Mg₈SnSi₃ (space group Pm3̄m)
functional: PET-OMAD-S (machine-learned potential)
VRH shear modulus G: 35.56 GPa
isotropic Young's modulus in the Voigt–Reuss–Hill (VRH) scheme: 86.33 GPa
highest zone-center phonon frequency of the computed cell: 317.0 1/cm
Mg₂Si–Mg₂Sn mixing energy (Fm3̄m endmembers as reference): 13.70 meV/atom
Poisson's ratio (Voigt–Reuss–Hill average): 0.214
longitudinal wave speed cL in a polycrystal: 6.269 km s⁻¹

hcp Sr (space group P6₃/mmc)
functional: PET-OMAD-S (machine-learned potential)
VRH shear modulus G: 6.19 GPa
isotropic Young's modulus in the Voigt–Reuss–Hill (VRH) scheme: 15.79 GPa
elastic stiffness coefficient c11: 20.05 GPa
elastic stiffness coefficient c12: 10.87 GPa
elastic stiffness coefficient c13: 4.10 GPa
elastic stiffness coefficient c33: 27.30 GPa
experiment: Sr (Fm-3m): Young's modulus 15.69 GPa (polycrystal, 298 K); Sr (fcc, Fm-3m): shear modulus 6.08 GPa (298 K, annealed)

fluorite-type SrCl2 (space group Fm-3m), at 1.5 GPa
functional: PET-OMAD-S (machine-learned potential)
VRH shear modulus G: 16.31 GPa
isotropic Young's modulus in the Voigt–Reuss–Hill (VRH) scheme: 43.68 GPa
elastic stiffness coefficient c11: 82.04 GPa
elastic stiffness coefficient c12: 26.82 GPa
elastic stiffness coefficient c44: 11.30 GPa
Poisson's ratio (Voigt–Reuss–Hill average): 0.339
experiment: SrCl2 (Fm-3m) at ambient pressure: C12 16.4 GPa; SrCl2 (fluorite, Fm-3m) at ambient pressure: shear modulus 14.34 GPa (single crystal, 300 K, isotropic Hill average from single-crystal elastic constants, ultrasonic pulse), C11 68 GPa (single crystal, 300 K, ultrasonic), C44 9.45 GPa (single crystal, 300 K, ultrasonic), Poisson's ratio 0.313 (single crystal, 300 K, isotropic Hill average from single-crystal elastic constants, ultrasonic pulse)

Pb₂SnSTe₂ (space group P3̄m1)
functional: LDA
VRH shear modulus G: 32.95 GPa
isotropic Young's modulus in the Voigt–Reuss–Hill (VRH) scheme: 82.05 GPa
elastic stiffness coefficient c11: 96.04 GPa
elastic stiffness coefficient c12: 26.14 GPa
elastic stiffness coefficient c13: 40.34 GPa
elastic stiffness coefficient c33: 77.30 GPa

MgZnSSe (space group P3m1)
functional: PBEsol
VRH shear modulus G: 21.12 GPa
isotropic Young's modulus in the Voigt–Reuss–Hill (VRH) scheme: 56.69 GPa
elastic stiffness coefficient c11: 88.40 GPa
elastic stiffness coefficient c12: 46.06 GPa
elastic stiffness coefficient c13: 40.26 GPa

B2 CsBr
functional: AM05
VRH shear modulus G: 8.63 GPa
isotropic Young's modulus in the Voigt–Reuss–Hill (VRH) scheme: 21.58 GPa
elastic stiffness coefficient c11: 30.81 GPa
elastic stiffness coefficient c12: 6.16 GPa
elastic stiffness coefficient c44: 6.78 GPa
experiment: shear modulus 8.8 GPa (cubic, 293 K, polycrystal average from single-crystal data), Young's modulus 22.4 GPa (polycrystal, 293 K, Hill average computed from single-crystal elastic constants), C11 30 GPa (single crystal, 298 K, adiabatic), C12 7.8 GPa (300 K), C44 7.5 GPa (single crystal, 293 K, ultrasonic)

zincblende GaSb
functional: PBEsol
VRH shear modulus G: 31.01 GPa
isotropic Young's modulus in the Voigt–Reuss–Hill (VRH) scheme: 77.48 GPa
elastic stiffness coefficient c11: 80.78 GPa
elastic stiffness coefficient c12: 36.90 GPa
elastic stiffness coefficient c44: 39.10 GPa
Poisson's ratio (Voigt–Reuss–Hill average): 0.249
experiment: shear modulus 34.2 GPa (isotropic average of measured elastic constants), Young's modulus 76 GPa (cubic, 298 K), C11 90.89 GPa (zinc blende), C12 40.33 GPa (single crystal, 293 K, ultrasonic), C44 43.3 GPa (cubic, 298 K), Poisson's ratio 0.3 (sphalerite)

half-Heusler TaCoSn
functional: PET-OMat-S (machine-learned potential)
VRH shear modulus G: 78.95 GPa
isotropic Young's modulus in the Voigt–Reuss–Hill (VRH) scheme: 204.5 GPa
elastic stiffness coefficient c11: 302.6 GPa
elastic stiffness coefficient c12: 97.97 GPa
elastic stiffness coefficient c44: 66.33 GPa
Poisson's ratio (Voigt–Reuss–Hill average): 0.295

Al₃P₂As (space group I4̄m2)
functional: GFN1-xTB (tight binding)
VRH shear modulus G: 34.81 GPa
isotropic Young's modulus in the Voigt–Reuss–Hill (VRH) scheme: 89.41 GPa
elastic stiffness coefficient c11: 123.9 GPa
elastic stiffness coefficient c12: 29.94 GPa
elastic stiffness coefficient c13: 53.88 GPa
elastic stiffness coefficient c33: 98.94 GPa

WVC₂ (space group P6̄m2)
functional: PET-OMAD-S (machine-learned potential)
VRH shear modulus G: 115.0 GPa
isotropic Young's modulus in the Voigt–Reuss–Hill (VRH) scheme: 303.0 GPa
Poisson's ratio (Voigt–Reuss–Hill average): 0.317
longitudinal wave speed cL in a polycrystal: 6.699 km s⁻¹
transverse wave speed cT in a polycrystalline solid: 3.467 km s⁻¹
θD^el: 516.0 K

C (space group Fd-3m)
functional: PET-OMAD-S (machine-learned potential)
VRH shear modulus G: 471.1 GPa
isotropic Young's modulus in the Voigt–Reuss–Hill (VRH) scheme: 1031 GPa
elastic stiffness coefficient c11: 960.4 GPa
elastic stiffness coefficient c12: 155.8 GPa
elastic stiffness coefficient c44: 523.4 GPa
highest zone-center phonon frequency of the computed cell: 1273 1/cm
experiment: shear modulus 532.6 GPa (diamond, single crystal, GHz-ultrasonic interferometry), Young's modulus 1200 GPa (diamond, natural diamond), C11 1075 GPa (diamond, single crystal, GHz-ultrasonic interferometry), C12 125 GPa (diamond, single crystal, 298 K, adiabatic), C44 550 GPa (diamond, single crystal, 298 K)

B2PSb (space group R3m), +3% biaxial strain in the (0001) plane
functional: PBEsol
VRH shear modulus G: 100.0 GPa
isotropic Young's modulus in the Voigt–Reuss–Hill (VRH) scheme: 227.0 GPa
elastic stiffness coefficient c11: 227.5 GPa
elastic stiffness coefficient c12: 33.16 GPa
elastic stiffness coefficient c13: 31.23 GPa

YScAlN₃ (space group P3m1)
functional: PBEsol
VRH shear modulus G: 122.5 GPa
isotropic Young's modulus in the Voigt–Reuss–Hill (VRH) scheme: 306.0 GPa
elastic stiffness coefficient c11: 372.2 GPa
elastic stiffness coefficient c12: 131.4 GPa
elastic stiffness coefficient c13: 97.72 GPa

zinc-blende ZnSe (space group F-43m), +1% biaxial strain in the (111) plane
functional: PBEsol
VRH shear modulus G: 28.68 GPa
isotropic Young's modulus in the Voigt–Reuss–Hill (VRH) scheme: 74.54 GPa
strain energy per atom: 1.335 meV/atom
Poisson's ratio (Voigt–Reuss–Hill average): 0.299
longitudinal wave speed cL in a polycrystal: 4.348 km s⁻¹
experiment: unstrained ZnSe (F-43m): shear modulus 29.1 GPa, Young's modulus 68.9 GPa (CVD material), Poisson's ratio 0.29, longitudinal speed of sound 4.27 km/s (298 K)

alpha-KHF2 (space group I4/mcm), at 8 GPa
functional: PET-OMAD-S (machine-learned potential)
VRH shear modulus G: 13.99 GPa
isotropic Young's modulus in the Voigt–Reuss–Hill (VRH) scheme: 39.17 GPa
elastic stiffness coefficient c11: 96.27 GPa
elastic stiffness coefficient c12: 66.90 GPa
elastic stiffness coefficient c13: 48.47 GPa
elastic stiffness coefficient c33: 76.90 GPa

rock-salt PbSe (space group Fm-3m)
functional: PBEsol
VRH shear modulus G: 30.42 GPa
isotropic Young's modulus in the Voigt–Reuss–Hill (VRH) scheme: 76.81 GPa
elastic stiffness coefficient c11: 138.8 GPa
elastic stiffness coefficient c12: 11.49 GPa
elastic stiffness coefficient c44: 17.62 GPa
experiment: shear modulus 26.2 GPa (isotropic average of measured elastic constants), Young's modulus 65.2 GPa (rock salt, ultrasonic sound velocity), C11 123.7 GPa (300 K), C12 19.3 GPa (300 K), C44 16 GPa (cubic)

MoHfC₂ (space group P3̄m1)
functional: PET-OMAD-S (machine-learned potential)
VRH shear modulus G: 151.5 GPa
isotropic Young's modulus in the Voigt–Reuss–Hill (VRH) scheme: 381.6 GPa
elastic stiffness coefficient c11: 436.0 GPa
elastic stiffness coefficient c12: 114.9 GPa
elastic stiffness coefficient c13: 193.4 GPa
elastic stiffness coefficient c33: 547.9 GPa

altaite (PbTe)
functional: PBE
VRH shear modulus G: 24.40 GPa
isotropic Young's modulus in the Voigt–Reuss–Hill (VRH) scheme: 60.75 GPa
elastic stiffness coefficient c11: 106.8 GPa
elastic stiffness coefficient c12: 6.05 GPa
elastic stiffness coefficient c44: 14.32 GPa
experiment: shear modulus 21.1 GPa (rock salt, ultrasonic sound velocity), Young's modulus 56 GPa (cubic, polycrystal, 293 K), C11 107.95 GPa (single crystal, 303.2 K), C12 7 GPa (single crystal, 300 K), C44 13.44 GPa (303.2 K, measured by Houston et al.)

CuIr (space group P-6m2)
functional: PET-OMAD-S (machine-learned potential)
VRH shear modulus G: 96.60 GPa
isotropic Young's modulus in the Voigt–Reuss–Hill (VRH) scheme: 256.8 GPa
elastic stiffness coefficient c11: 439.7 GPa
elastic stiffness coefficient c12: 207.7 GPa
elastic stiffness coefficient c13: 147.7 GPa
elastic stiffness coefficient c33: 382.7 GPa

TaCo₂Ag (space group P4/mmm)
functional: MACE-MPA-0 (machine-learned potential)
VRH shear modulus G: 81.49 GPa
isotropic Young's modulus in the Voigt–Reuss–Hill (VRH) scheme: 216.3 GPa
elastic stiffness coefficient c11: 302.6 GPa
elastic stiffness coefficient c12: 115.7 GPa
elastic stiffness coefficient c13: 194.9 GPa
elastic stiffness coefficient c33: 279.7 GPa

rock-salt CsCl (space group Fm-3m)
functional: r2SCAN
VRH shear modulus G: 6.23 GPa
isotropic Young's modulus in the Voigt–Reuss–Hill (VRH) scheme: 16.40 GPa
elastic stiffness coefficient c11: 34.79 GPa
elastic stiffness coefficient c12: 4.81 GPa
elastic stiffness coefficient c44: 3.14 GPa
experiment: CsCl (CsCl structure, Pm-3m): shear modulus 9.91 GPa (polycrystal, 298 K, Voigt-Reuss-Hill average of single-crystal constants, from single-crystal elastic constants); CsCl (cubic, Pm-3m): Young's modulus 25 GPa (polycrystal, 293 K)

RbBiS₂ (space group R3̄m)
functional: PBEsol
VRH shear modulus G: 23.63 GPa
isotropic Young's modulus in the Voigt–Reuss–Hill (VRH) scheme: 59.60 GPa
elastic stiffness coefficient c11: 76.27 GPa
elastic stiffness coefficient c12: 21.48 GPa
elastic stiffness coefficient c13: 27.45 GPa

C15 LuAl₂
functional: PET-OMAD-S (machine-learned potential)
VRH shear modulus G: 57.87 GPa
isotropic Young's modulus in the Voigt–Reuss–Hill (VRH) scheme: 141.5 GPa
elastic stiffness coefficient c11: 168.8 GPa
elastic stiffness coefficient c12: 43.19 GPa
elastic stiffness coefficient c44: 54.79 GPa
Poisson's ratio (Voigt–Reuss–Hill average): 0.223

NaSnAs (space group P6₃mc)
functional: PET-OMAD-S (machine-learned potential)
VRH shear modulus G: 15.94 GPa
isotropic Young's modulus in the Voigt–Reuss–Hill (VRH) scheme: 40.15 GPa
elastic stiffness coefficient c11: 58.76 GPa
elastic stiffness coefficient c12: 16.55 GPa
elastic stiffness coefficient c13: 15.88 GPa
elastic stiffness coefficient c33: 40.30 GPa